Calculated properties

At the HSE06 level, a (110)-oriented surface of LiAlTe2 (space group I-42d, No. 122) (11.2 Å film) shows a calculated E_g (direct) of 2.964 eV.
According to r2SCAN, a (110)-oriented surface of PbSn2SSe2 (space group I4/mmm, No. 139) (11.8 Å film) has a calculated E_g (direct) of 0.778 eV.
According to HISS, a sheet of Mo3S5Te (space group Cm) (2 layers) has a calculated E_g (direct) of 1.353 eV.
At the r2SCAN level, a (110)-oriented surface of Ra2PbTeO6 (space group Fm-3m, No. 225) (6.2 Å film) shows a calculated E_g (direct) of 2.965 eV.
At the HSEsol level, a (100)-oriented surface of NaAcPb2S4 (space group I4/mmm, No. 139) (5.9 Å film) shows a calculated E_g (direct) of 2.603 eV.
At the HSE06 level, Mg4CdTe5 (space group R3m, No. 160) shows a calculated E_g (direct) of 2.531 eV.
Measurements on Ga2Te5 (I4/m) find a smallest direct gap of 1.36 eV (film, optical absorption corrected for scattering). According to GLLB-SC, a two-dimensional (2D) nanosheet of Ga2Te5 (space group Cmc21, No. 36) (1 layer) has a calculated E_g (direct) of 1.689 eV.
At the r2SCAN level, CaGeO3 perovskite (space group Pnma, No. 62) shows a calculated E_g (direct) of 2.956 eV.